Measurements on Sr2MgSi2O7 (P-421m) find an optical gap of 7.29 eV (powder, 10 K, host exciton peak in synchrotron VUV excitation spectrum). Sr-åkermanite (Sr2MgSi2O7) (P-421m) was studied in DD-RSH-CAM, where its theoretical Eg equals 8.64 eV.

Within DFT (LDA), Zr4Zn6AlSn5 (Fmmm) is found to have a theoretical Eg of 0.00 eV.

An isolated sheet of trigonal Sc2CF2 (P-3m1, No. 164) (4-layer) was studied in rVV10, where its theoretical Eg equals 0.98 eV.

Within hybrid DFT (HSE06), a trigonal ScRbGeBr6(11-20) slab (P312, No. 149) (7.0 Å thick) is found to have a theoretical Eg of 4.02 eV.

Within HSEsol, a tetragonal RhCa2N2(001) slab (I4/mmm, No. 139) (12.2 Å thick) is found to have a theoretical Eg of 0.00 eV.

The (11-20) facet of hexagonal InBi (indium bismuthide) (P-6m2, No. 187) (5.1 Å thick) was studied in optPBE-vdW, where its theoretical Eg equals 0.00 eV.

Within hybrid DFT (HSE06), orthorhombic CuRhCa3 (Pmmn, No. 59) is found to have a theoretical Eg of 0.00 eV.

Within HSE03, monoclinic Cd3TeSe2 (C2, No. 5) (remark: doubtful) is found to have a theoretical Eg of 0.76 eV.

As measured, bulk Ag2GeS3 (Cmc21) has a band gap of 2.04 eV (powder, UV-vis diffuse reflectance). a monoclinic Ag2GeS3(010) slab (Cc, No. 9) (6.0 Å thick) was studied in HSEsol, where its theoretical Eg equals 1.98 eV.

Within hybrid DFT (HSE06), a (100)-oriented film of In2Pd4Ca (thickness t ≈ 12 Å (ordered-cell indices), Ba substitution at the outermost Ca sites) is found to have a theoretical Eg of 0.00 eV.

Within WC, orthorhombic TlCO2H (Pnna, No. 52) is found to have a theoretical Eg of 3.54 eV.

Within HSE12s, a tetragonal CaBa8(100) slab (I4/mmm, No. 139) (19.1 Å thick) is found to have a theoretical Eg of 0.00 eV.